Calculated properties

Task: estimate the r2SCAN result for orthorhombic Na1 P1 Sr1 (space group Pnma, orthorhombic).
Answer: bulk modulus 40 GPa

Task: estimate the r2SCAN result for hexagonal N3 Nb2 V1 (space group P6<sub>3</sub>/mmc, hexagonal).
Answer: bulk modulus 313 GPa

Task: estimate the r2SCAN result for triclinic La7 O24 V8 (space group P1, triclinic).
Answer: bulk modulus 185 GPa

Task: estimate the r2SCAN result for Mn3Hg (space group P-4m2).
Answer: bulk modulus 81 GPa

As measured, Sb2Se3 (Pnma) has a bulk modulus of 30 GPa (powder, pressure-volume equation of state).
Q: What does r2SCAN+rVV10 give for rhombohedral antimony selenide?
A: The bulk modulus is 36 GPa.

Task: estimate the r2SCAN result for tetragonal S2 Se1 Th3 (space group I4/mmm, tetragonal).
Answer: bulk modulus 117 GPa

Q: What does r2SCAN+rVV10 give for orthorhombic phosphorus pentasulfide (P<sub>2</sub>S<sub>5</sub>) (space group Fdd2, orthorhombic)?
A: The bulk modulus is 19 GPa.

Experiment gives Mn2GeO4 (Pnma) a bulk modulus of 123 GPa (olivine, powder, 300 K, high-pressure synchrotron x-ray diffraction).
Q: What does r2SCAN give for alpha-manganese orthogermanate?
A: The bulk modulus is 122 GPa.

Q: What does r2SCAN give for tetragonal Co1 Fe1 Pd2 V3 Zn1 (space group P4mm, tetragonal)?
A: The bulk modulus is 160 GPa.

Q: What does r2SCAN give for hexagonal Cr3 Li1 N4 (space group P6<sub>3</sub>/mmc, hexagonal) (no spin)?
A: The bulk modulus is 254 GPa.

Q: What does r2SCAN+U give for tetragonal O8 V6 Zr1 (space group I-42m, tetragonal)?
A: The bulk modulus is 140 GPa.

Q: What does r2SCAN give for Fe5Pt2 (space group R-3m)?
A: The bulk modulus is 197 GPa.

Q: What does r2SCAN give for SrSmCrRuO6 (space group P21)?
A: The bulk modulus is 189 GPa.

Q: What does r2SCAN+U give for monoclinic Cu3 O4 (space group P2<sub>1</sub>/c, monoclinic)?
A: The bulk modulus is 106 GPa.

Q: What does r2SCAN give for MgCu23Al8 (space group Fm-3m)?
A: The bulk modulus is 144 GPa.

Q: What does PBEsol give for rhombohedral Co7 H1 (space group R-3m, rhombohedral)?
A: The bulk modulus is 244 GPa.

Q: What does r2SCAN+U give for Cs4Mn3(AsF6)F9 (space group P4/nmm)?
A: The bulk modulus is 22 GPa.

Q: What does r2SCAN give for tetragonal B2 Fe2 Ir1 (space group P4/mbm, tetragonal)?
A: The bulk modulus is 233 GPa.

When SiO2 (phase not stated) is measured, the bulk modulus is 38 GPa (silica).
Task: estimate the r2SCAN result for orthorhombic silica (SiO<sub>2</sub>) (space group Pnma, orthorhombic).
Answer: bulk modulus 217 GPa

Q: What does r2SCAN give for LiYVO4 (space group Cmcm)?
A: The bulk modulus is 106 GPa.

Q: What does r2SCAN+rVV10 give for trigonal Cl6 Hg1 Re1 (space group P3<sub>1</sub>12, trigonal)?
A: The bulk modulus is 16 GPa.

Q: What does r2SCAN+U give for orthorhombic Co2 F5 Li4 O4 P1 (space group Cmc2<sub>1</sub>, orthorhombic)?
A: The bulk modulus is 66 GPa.

Q: What does r2SCAN give for K2Ti5Te8 (space group P2/m)?
A: The bulk modulus is 40 GPa.

Q: What does r2SCAN give for tetragonal C1 Mn4 V4 (space group P4/mmm, tetragonal)?
A: The bulk modulus is 121 GPa.

Q: What does r2SCAN+U give for orthorhombic Fe1 Mn1 O6 Sc2 (space group Pmn2<sub>1</sub>, orthorhombic)?
A: The bulk modulus is 188 GPa.

Task: estimate the r2SCAN+rVV10 result for rhombohedral As1 Li1 Sn1 (space group R-3m, rhombohedral).
Answer: bulk modulus 44 GPa

Task: estimate the r2SCAN result for monoclinic nickel metaphosphate (NiP<sub>2</sub>O<sub>6</sub>) (space group C2/c, monoclinic).
Answer: bulk modulus 101 GPa

Task: estimate the r2SCAN+rVV10 result for CdPb2As2 (space group R-3m).
Answer: bulk modulus 48 GPa

Task: estimate the r2SCAN+U result for rhombohedral Ca3 Co1 O6 Zn1 (space group R-3c, rhombohedral).
Answer: bulk modulus 139 GPa

Q: What does r2SCAN give for rhombohedral Au1 Rh1 S2 (space group R-3m, rhombohedral)?
A: The bulk modulus is 116 GPa.

Q: What does r2SCAN give for orthorhombic Mn1 O3 Tc1 (space group Pnma, orthorhombic)?
A: The bulk modulus is 202 GPa.

Task: estimate the r2SCAN result for trigonal C1 K3 Na1 O3 S1 Se1 (space group P3m1, trigonal).
Answer: bulk modulus 22 GPa